1. SmCuO2 in R-3m: MACE-MPA-0 (machine-learned potential) volume 16.8 Å³ per atom; vs measured: volume = 16.51 Å³/atom (diffraction)
2. BiNaO6Sn2 in P4/mmm: SevenNet-l3i5+D3(BJ) (machine-learned potential) formation energy -1.53 eV per atom
3. ordered Si0.5Ge0.5S2 in P1: DFT-HSE06 computed band gap 3.86 eV
4. C2InSc4Sn in P-6m2: PET-OMAD-S (machine-learned potential) lowest optical phonon at the zone centre (negative if imaginary) 53.56 cm⁻¹
5. Cu2Ga10MoW3 in P4/mmm: DFT-PBEsol formation energy -0.01 eV per atom
6. AlInLa2O6 in R-3, constrained to the La2ScAlO6 lattice: QSGW onset of strong absorption (10 per μm) 7.705 eV, reflectance at 589 nm 10.21 %, refractive index at 589 nm 1.939, extinction coefficient at 589 nm 0.000, refractive index at 193 nm 2.254, extinction coefficient at 193 nm 0.000
7. CN3Nb2Ta2 in Cm: DFT-r2SCAN density of states within about 0.2 eV of the Fermi level 0.318 states/eV per atom
8. CrPt5 in P4/mmm: DFT-PBEsol lattice constant a 2.707 Å, lattice constant c 11.77 Å, density 19.79 g/cm³, mean distance to the nearest neighbour 2.655 Å, shortest distance from Pt to its first shell of neighbours 2.602 Å, longest distance from Pt to its first shell of neighbours 2.834 Å
9. Cu3Mo4 in Fmmm, +3.6% axial strain in the [001] direction: DFT-r2SCAN density of states within about 0.2 eV of the Fermi level 0.628 states/eV per atom, energy relative to the unstrained cell 7.769 meV/atom, uniaxial stress, positive in tension 4.961 GPa
10. Sr2CdPBi in Cmc21: LC-ωPBE onset of strong absorption (10 per μm) 5.763 eV, reflectance at 589 nm 17.99 %, refractive index at 589 nm 2.473, extinction coefficient at 589 nm 0.000, refractive index at 193 nm 3.869, extinction coefficient at 193 nm 0.535
11. Au4Ca2Ga3Mg in P-4m2: DFT-HSE06 computed band gap 0.00 eV
12. BiLi3O4 in I-43m: DFT-HSE06 Poisson's ratio (Hill average) 0.273, longitudinal speed of sound in a polycrystal 5.095 km/s, transverse speed of sound in a polycrystal 2.848 km/s, elastic Debye temperature 435.8 K
13. Ba2BiInS5 in Cmc21: DFT-PBEsol formation energy -1.31 eV per atom
14. AgBiTe2 in R3m: optPBE-vdW (remark: without LO-TO splitting) highest zone-center phonon 142 cm⁻¹
15. Ca2FeMoO6 in Fm-3m: r2SCAN+SOC density of states within about 0.2 eV of the Fermi level 0.162 states/eV per atom, largest spin moment on one atom 3.930 μB, largest orbital moment on one atom, in size 0.031 μB; vs measured: Ca2FeMoO6 (P21/c): ordered moment = 4 μB (for Fe, neutron diffraction)
16. neptunium tribromide in P63/m: HISS largest spin moment on one atom 3.853 μB